Crystal & Space group & Theory & Result & experiment \\
\hline
Ag4Au5Cu & P2/m & WC & average DOS within approximately ±0.2 eV of the Fermi level 0.267 states/eV per atom & - \\
TaO2 & P21/c & DFT (PBEsol) & V/N 12 Å³/atom & TaO2 (I41/a): volume 11.31 Å³/atom (diffraction) \\